## GaS (R-3m), +1.5% shear strain between [11-20] and [0001]
PET-OMat-S+D3(BJ) (machine-learned potential) results
softest optical mode frequency at q = 0 (negative if unstable): 64.96 1/cm

## MgCaAuAg (F-43m)
PBEsol results
K0: 62 GPa

## NiGaSn (F-43m)
HSE06 results
remark: doubtful: it includes the strain energy of another functional's geometry
formation energy: -0.30 eV per atom

## Ga4NAs2P (R3m)
HSE06 results
formation energy: -0.24 eV per atom

## KCaBN2 (I-4m2)
PET-MAD-S 1.6 (machine-learned potential) results
remark: without LO-TO splitting
maximum zone-center phonon frequency (no LO-TO splitting): 1626 1/cm

## LT-TiPtGe, +3% biaxial strain in (110), no Poisson relaxation
HSE06 results
computed lowest direct bandgap: 2.294 eV

## VCrO2 (R-3m)
AM05 results
remark: not the ground state
volume per atom: 10.2 Å³ per atom

## ZrIn2Si (I4/mmm)
HSE06 results
formation energy: -0.23 eV per atom

## RhCuAl6 (Cmmm)
PBEsol results
ρ(300 K): 10.0 μΩ-cm

## WTe3Se8 (R-3m), at 4 gigapascals
r²SCAN+rVV10 results
softest optical mode frequency at q = 0 (negative if unstable): 50.09 1/cm

## Zn2Sn2S3Se (Cm)
HISS results
computed lowest direct bandgap: 2.556 eV

## Al4TiO8 (C2/m)
r2SCAN results
remark: doubtful
electron effective mass m*: 2.03 mₑ

## RuPt (P4/mmm)
optB88-vdW results
DOS near EF (about ±0.4 eV): 1.321 states/eV per atom

## SrTiO3 (strontium titanium trioxide) (P2_1/m), +3% uniaxial deformation along [001], cell otherwise fixed
r2SCAN results
static k value: 10.1
measured: unstrained SrTiO3 (cubic, Pm-3m): static permittivity 300

## ordered Ba2Zn0.5Cd0.5 (P2/m)
PBEsol results
volume per atom: 41.9 Å³ per atom

## Be2Si2P3As (C2)
PBEsol results
hole conductivity effective mass (directional harmonic mean): 0.284 mₑ
polycrystalline shear modulus in the Voigt-Reuss-Hill approximation: 67.26 GPa
VRH Young's modulus: 162.9 GPa
isotropic Poisson ratio (VRH): 0.211
longitudinal sound speed in the polycrystalline material: 7.893 km s⁻¹

## RbCsNa2SeS (Imm2)
HSE06 results
remark: without LO-TO splitting
maximum zone-center phonon frequency (no LO-TO splitting): 214 1/cm

## MgY2In (Fm-3m), keeping the MgSc2In lattice
r²SCAN-L results
DOS near EF (about ±0.2 eV): 0.610 states/eV per atom
avg. Fermi velocity vF: 2.861 10⁵ m/s

## ordered Sn0.5Ge0.25Si0.25 (P3m1), +1.5% equibiaxial strain in (11-20)
GFN1-xTB (tight binding) results
E_strained − E_unstrained: 3.031 meV/atom
average of the two in-plane principal stresses (tension taken as positive): 1.168 GPa

## ilmenite-type SnTiO3 (R-3)
PBEsol results
remark: without LO-TO splitting
maximum zone-center phonon frequency (no LO-TO splitting): 683 1/cm
measured: highest zone-centre phonon 706 cm⁻¹ (powder, 300 K, Raman)

## SrAuGe3 (I4mm)
HISS+SOC results
computed bandgap energy: 0.00 eV

## TaRh2B4 (Immm), +1.5% uniaxial strain along [001], other dimensions held
HISS results
computed bandgap energy: 0.00 eV

## Ti4CoIrAl4 (P-1)
HSE06 results
remark: doubtful: the cells may be in different spin or electronic states, so their differences needn't come from the stated change
enthalpy of mixing ΔH_mix from the C2/m end members Ti2CoAl2 and Ti2IrAl2: -87.72 meV/atom

## Pt2AgCu (P4mm)
PET-OMAD-S (machine-learned potential) results
softest optical mode frequency at q = 0 (negative if unstable): 79.24 1/cm